With HSE06@PBE, we obtain for a sheet of GaSe (+3% uniaxial strain in its plane, at right angles to a shortest lattice vector) a calculated band gap of 2.27 eV.
Calculations on Ba2SnPbO6 (Fm-3m) with r2SCAN yield an atomic volume of 15.0 Å^3/atom.
Calculations on ordered Ge<sub>1.5</sub>Si<sub>1.5</sub>N<sub>4</sub> (R3) with BLYP (remark: doubtful) yield a harmonic mean of the directional hole effective masses of 1.587 mₑ.
With PET-OMat-S (machine-learned potential), we obtain for ordered In<sub>0.8</sub>Ga<sub>0.2</sub>P<sub>0.2</sub>As<sub>0.8</sub> (I4mm) (under uniaxial strain of -1.5% in the [100] direction) an atomic volume of 22.8 Å^3/atom.
Calculations on NbTaO<sub>5</sub> (Pm) (external pressure of 12 GPa) with PBE yield an atomic volume of 12.3 Å^3/atom.
With PBE+D3(BJ), we obtain for ordered GaTe<sub>0.25</sub>Se<sub>0.5</sub>S<sub>0.25</sub> (P3m1) ((0001) biaxial strain, ε = -1.5%) a unit-cell edge length a of 3.762 Å, a unit-cell parameter c of 16.03 Å, a density of 5.043 g/cm³, an avg. NN distance r<sub>NN</sub> of 2.463 Å, a shortest bond length from Te to its first coordination sphere of 2.600 Å and a longest Te bond length in the first coordination shell of 2.600 Å.
Calculations on ordered In<sub>0.5</sub>Ga<sub>0.5</sub>P<sub>0.25</sub>As<sub>0.75</sub> (Cm) with PBEsol yield a unit-cell edge length a of 13.72 Å, a unit-cell edge length b of 4.111 Å, a unit-cell parameter c of 7.123 Å, a density of 5.243 g/cm³, an avg. NN distance r<sub>NN</sub> of 2.477 Å and an angle between the a and c axes of the conventional cell of 99.96 degrees.
With TPSS, we obtain for NbAlO<sub>2</sub>Se<sub>2</sub> (Cmmm) (remark: doubtful: it includes the strain energy of another functional's geometry) a formation energy from the elements of -1.42 eV per atom.
Calculations on NaO (Immm) with PBE yield an atomic volume of 13.8 Å^3/atom. Measurements on NaO (P-62m) find a volume of 12.48 Å³/atom (diffraction).
With PET-OMat-S+D3(BJ) (machine-learned potential), we obtain for Cd<sub>2</sub>Sb<sub>2</sub>Te<sub>5</sub> (P-3m1) an elastic tensor component C<sub>44</sub> of 24.73 GPa and a Voigt-Reuss-Hill Poisson ratio ν<sub>VRH</sub> of 0.309.
Calculations on PtCo<sub>2</sub>RuSi<sub>8</sub> (R3m) (under biaxial strain of -3% in the (0001) plane, other dimensions fixed) with SevenNet-0 (machine-learned potential) yield an energy difference ΔE with respect to the unstrained lattice of 26.39 meV/atom and an average in-plane normal stress (+ tensile, − compressive) of -10.65 GPa.
Calculations on ordered In<sub>0.5</sub>Ga<sub>0.5</sub>As (Amm2) with PBE yield a calculated band gap of 0.00 eV. In the lab, In0.5Ga0.5As (alloy, F-43m) shows a band gap of 0.81 eV.
With PBEsol, we obtain for PdPtCo<sub>6</sub> (P4/mmm) (same cell size and shape as Co<sub>6</sub>PtNi) a total magnetic moment per atom of 1.32 μB/atom.
Calculations on a sheet of diantimony triselenide (Sb<sub>2</sub>Se<sub>3</sub>) with HSE06@PBE yield a calculated band gap of 1.22 eV.
Calculations on AuInNI (R3m) with rev-vdW-DF2 yield an atomic volume of 21.6 Å^3/atom.
With B3LYP, we obtain for ordered Cd<sub>0.5</sub>Hg<sub>0.5</sub>Se (P-4m2) a calculated lowest direct bandgap of 1.018 eV.
Calculations on Mo<sub>2</sub>WS<sub>6</sub> (P3m1) with GFN1-xTB (tight binding) (remark: doubtful: it relaxed to a cell whose proportions differ from the given one's by over 8%) yield an atomic volume of 17.3 Å^3/atom.
With rev-vdW-DF2, we obtain for GeTiO<sub>3</sub> (R-3) ((0001) biaxial strain, ε = -3%) a unit-cell edge length a of 4.860 Å, a unit-cell parameter c of 20.02 Å, a density of 4.099 g/cm³, an avg. NN distance r<sub>NN</sub> of 1.901 Å, a shortest bond length from O to its first coordination sphere of 1.890 Å and a longest O bond length in the first coordination shell of 2.008 Å.
Calculations on Eu2STe (P4/mmm) with r2SCAN yield a total magnetic moment per atom of 3.50 μB/atom.
Calculations on zirconium(IV) oxide (ZrO<sub>2</sub>) (Pca2<sub>1</sub>) with LDA (remark: doubtful: it includes the strain energy of another functional's geometry) yield an energy difference ΔE with respect to the fluorite structure of -22.97 meV/atom.
Calculations on ordered HgSe<sub>0.5</sub>Te<sub>0.5</sub> (P-4m2) (strained +1.8% in shear between [110] and [001]) with PBE yield a lowest zone-centre optic mode frequency (negative when imaginary) of 16.13 cm⁻¹.
With PBEsol, we obtain for Mg<sub>2</sub>PBr (P-6m2) (strained +1.5% in shear between [1-100] and [11-20]) a harmonic mean of the directional hole effective masses of 0.882 mₑ, an energy difference ΔE with respect to the unstrained lattice of 0.068 meV/atom and a shear stress τ of 0.056 GPa.
With CHGNet 0.3.0 (machine-learned potential), we obtain for Heusler AlFe<sub>2</sub>Mn (Fm-3m) (under uniaxial strain of +0.8% in the [110] direction) (remark: not the ground state) an energy difference ΔE with respect to the unstrained lattice of 0.253 meV/atom and a uniaxial stress (+ tensile, − compressive) of 0.815 GPa.
Calculations on Ga<sub>2</sub>InLuO<sub>6</sub> (R3) ((0001) biaxial strain, ε = -0.8%) with PBEsol yield an electron effective mass of 0.26 mₑ.